DFT-PBE run on NbSiC2 [No. 156], +1.5% strain along [1-100], no Poisson relaxation finished: density of electronic states g(E) within roughly 0.4 eV on either side of the Fermi level = 0.411 states/eV per atom
rev-vdW-DF2 run on hexagonal-diamond Ge [P63/mmc], +3% uniaxial strain along [11-20] (remark: without LO-TO splitting) finished: maximum zone-center phonon frequency (no LO-TO splitting) = 266 1/cm [experiment: unstrained Ge (4-layer polytype, P63/mmc): highest zone-centre phonon = 299 cm⁻¹ (powder, Raman)]
PBE+D3(BJ) run on NbMo3S7Se [No. 156] finished: enthalpy of formation = -1.01 eV/atom
DFT-PBE run on TaNbC [P-3m1], -1.5% biaxial strain in the (11-20) plane finished: theoretical band gap = 0.00 eV
PET-OMat-S (machine-learned potential) run on SrY2CoO5 [No. 71], (001)-plane biaxial strain: +1.2% finished: E(ε) − E(0) = 2.677 meV per atom, mean in-plane stress (negative in compression) = 2.682 GPa
optB88-vdW run on bcc Ba finished: K0 = 9 GPa [experiment: bulk modulus = 10.3 GPa (bcc, 298 K, annealed)]
DFT-PBE run on Ga3PAs2 [No. 44] finished: lattice parameter along the a axis = 4.005 Å, unit cell dimension b = 12.01 Å, unit-cell parameter c = 5.662 Å, D_calc = 4.754 g/cm^3, avg. NN distance rNN = 2.421 Å, shortest As nearest-neighbour distance = 2.473 Å
SevenNet-l3i5 (machine-learned potential) run on HfZrSi2 [No. 26], ε_biax = +1.6% in the (010) plane, all other strains zero finished: E(ε) − E(0) = 8.645 meV per atom, mean in-plane stress (negative in compression) = 4.771 GPa
DFT-r2SCAN run on cubic perovskite BaSnO3 finished: theoretical band gap = 1.55 eV [experiment: band gap = 2.99 eV (cubic perovskite, single crystal, 298 K, indirect, melt-grown, undoped, optical absorption)]
DFT-PBEsol run on Cs2AgYCl6 [No. 225], fixed Cs2NaYCl6 cell finished: avg. NN distance rNN = 2.858 Å, average distance from the Ag site to its 6 nearest neighbors = 2.710 Å
DFT-PBE run on Cd2CrO4 [No. 139] finished: density of electronic states g(E) within roughly 0.2 eV on either side of the Fermi level = 0.326 states/eV per atom, spin polarization near EF = 88.14 %, largest on-site spin moment = 1.813 μB
DFT-PBE run on LaB2C2 [P4/mbm], +2% biaxial strain in the (001) plane finished: volume = 12.0 Å3/atom [experiment: unstrained LaB2C2 (P4/mbm): volume = 11.55 Å³/atom (diffraction)]